DFT results

Formula; Space group; System; Functional; Remark; top zone-centre optical mode [cm⁻¹]; experimental value
Zr₃CrAl₂C₂; P3m1, no. 156; -; SevenNet-0 (machine-learned potential); without LO-TO splitting; 544; -
Pt₄Ge; P1̄, no. 2; -; DFT (PBEsol); without LO-TO splitting; 242; -
Ta8Re; I4/mmm; -; PET-OMat-S (machine-learned potential); without LO-TO splitting; 156; -
ordered Mg₀.₅Hg₀.₂₅Zn₀.₂₅Te; R3m, no. 160; -; PET-OMat-S (machine-learned potential); without LO-TO splitting; 270; -
CoPtAgAl3; I4/mmm; -; PET-OMat-S (machine-learned potential); without LO-TO splitting; 325; -
C₂₈H₂₀F₄N₆; P2₁/m, no. 11; at 3 GPa; rVV10; without LO-TO splitting; 3367; -
Pb₅MgSe₆; C2/m, no. 12; -; GFN1-xTB (tight binding); without LO-TO splitting; 185; -
ordered Mg₀.₂₅Cd₀.₇₅Se₀.₂₅Te₀.₇₅; Cm, no. 8; -; DFT (PBEsol); without LO-TO splitting; 269; -
Cu₂CdSnO₄; Imm2, no. 44; -; SevenNet-0 (machine-learned potential); "not the ground state; without LO-TO splitting"; 507; -
CrMn2Ni; Fm-3m; -; DFT (PBEsol); "doubtful; without LO-TO splitting"; 259; -
Fe2Mn; Immm; -; MACE-MPA-0 (machine-learned potential); "not the ground state; without LO-TO splitting"; 197; -
GaB₃N₄; Imm2, no. 44; -; GFN1-xTB (tight binding); "doubtful: it relaxed to a cell whose proportions differ from the given one's by over 8%; without LO-TO splitting"; 1467; -
ordered Zn₀.₅Hg₀.₅S₀.₇₅Te₀.₂₅; R3m, no. 160; -; PET-MAD-S 1.6 (machine-learned potential); without LO-TO splitting; 314; -
Pd₄NiCuSn₂; Pmmm, no. 47; +3% shear strain between [010] and [001]; MACE-MPA-0 (machine-learned potential); without LO-TO splitting; 195; -
UIr3B2; P6/mmm; -; PET-OMat-S (machine-learned potential); without LO-TO splitting; 656; -
HfSnSe₄; P3̄m1, no. 164; +2% biaxial strain in the (0001) plane; PET-OMAD-S+D3(BJ) (machine-learned potential); without LO-TO splitting; 251; -
antiperovskite Ba₃SnO; Pm3̄m, no. 221; -; DFT (PBEsol); without LO-TO splitting; 165; -
Pt₇Ni₅; Pmm2, no. 25; -; MEAM (force field); without LO-TO splitting; 246; -
Sr3NiO; Pm-3m; -; PET-OMat-S (machine-learned potential); without LO-TO splitting; 243; -
CIN; Pmmn, no. 59; -; SevenNet-l3i5+D3(BJ) (machine-learned potential); "doubtful: it relaxed to a cell whose proportions differ from the given one's by over 8%; without LO-TO splitting"; 2169; CIN (R3m): highest zone-centre phonon = 2172 cm⁻¹ (78 K, Raman)
K2O; R-3m; -; SevenNet-0 (machine-learned potential); without LO-TO splitting; 253; -
Cd5ZnS4Te2; P3m1; -; DFT (PBEsol); without LO-TO splitting; 308; -
ZrTiV₃Fe; R3m, no. 160; -; PET-OMat-S (machine-learned potential); without LO-TO splitting; 350; -
ZrPt₂Sn; P4₂/mmc, no. 131; -; SevenNet-0 (machine-learned potential); "doubtful: it relaxed to a cell whose proportions differ from the given one's by over 8%; without LO-TO splitting"; 203; -
PbH3BrClF; Pnma; at 1 GPa; r²SCAN+D3(BJ); without LO-TO splitting; 1945; -
C₆H₃F₃; C2/c, no. 15; at 6 GPa; rVV10; without LO-TO splitting; 3234; -
ordered SrTe₀.₇₅S₀.₂₅; Pm3̄m, no. 221; +1% uniaxial strain along [001]; DFT (PBEsol); without LO-TO splitting; 149; -
CsTlAg₂Br₄; I222, no. 23; -; r2SCAN meta-GGA; without LO-TO splitting; 222; -
Y₃ScGeBiS₂; Pm, no. 6; -; PET-OMat-S (machine-learned potential); without LO-TO splitting; 268; -
Ti₄MoSi₃; Cmmm, no. 65; -; PET-OMAD-S (machine-learned potential); without LO-TO splitting; 371; -
ordered Hg₀.₂Mg₀.₈S₀.₂Se₀.₈; R3m, no. 160; -; PET-MAD-S 1.6 (machine-learned potential); without LO-TO splitting; 371; -
Sr₂In₂O₂S₃; C2/m, no. 12; -; MACE-MPA-0 (machine-learned potential); without LO-TO splitting; 518; -